Benchmark for ZnH4C4O4 (C2)

Volume. Calculations give 10.5 Å³/atom with r2SCAN, 11.43 Å³/atom with MACE-MPA-0 (machine-learned potential), 10.73 Å³/atom with PBEsol and 11.41 Å³/atom with PBE. Experiment gives 10.35 Å³/atom (293 K, diffraction).